Calculated properties

Cd2SSe (R3m), +0.5% biaxial strain in the (0001) plane by DFT-PBE -> calculated VBM–CBM gap 0.57 eV
CuCoFeCr (F-43m) by DFT-r2SCAN -> near-Fermi-level density of states (DOS, window half-width ≈ 0.2 eV) 1.112 states/eV per atom, ⟨vF⟩ 1.645 10⁵ m/s, spin polarization near EF 23.68 %, highest spin moment of any atom 3.025 μB
fcc Co by DFT-PBE -> compression modulus 222 GPa [observed: bulk modulus 182 GPa (300 K)]
AlMg10As (Amm2), +2.4% uniaxial strain along [010], other dimensions held by MS2 -> near-Fermi-level density of states (DOS, window half-width ≈ 0.4 eV) 0.371 states/eV per atom
NiAs-type CrTe (P63/mmc), +2% biaxial strain in the (0001) plane by DFT-PBE (remark: not the ground state) -> εzz (z normal to the (0001) plane) -2.458 %
W2Mo2Se7Te (Pm), +1% biaxial strain in the (001) plane by GFN1-xTB (tight binding) -> total energy per atom referenced to zero strain 1.999 meV/atom, half-trace of the in-plane stress tensor (compression negative) 1.615 GPa
Mg2SrN2 (P-3m1) by DFT-PBEsol -> orientationally averaged electronic relative permittivity εr,∞ 6.217, zero-frequency electronic refractive index (directional average) 2.493
BeS2 (Cccm), +4.5% biaxial strain in the (001) plane, other dimensions held by DFT-PBEsol (remark: without LO-TO splitting) -> ω_max(Γ) 700 1/cm
Sn2AuNi5 (Amm2), -1.5% uniaxial strain along [010] by PBEsol+SOC -> near-Fermi-level density of states (DOS, window half-width ≈ 0.2 eV) 0.578 states/eV per atom
TiIrSi2 (P21/m) by DFT-PBEsol -> length of lattice vector a 4.643 Å, cell parameter along the b axis 3.992 Å, c-axis length 6.105 Å, volumetric mass density 8.816 g/cc, mean distance to the closest neighbouring atom 2.426 Å, β (conventional cell) 99.48 degrees
Ge3N4 (P31c), -2.4% biaxial strain in the (0001) plane by PET-OMAD-S (machine-learned potential) -> total energy per atom referenced to zero strain 15.38 meV/atom, half-trace of the in-plane stress tensor (compression negative) -8.335 GPa
WGeSiO6 (P2), +1.5% uniaxial strain along [001] by MACE-MPA-0 (machine-learned potential) -> total energy per atom referenced to zero strain 0.393 meV/atom, axial stress under uniaxial loading (tensile positive) 0.514 GPa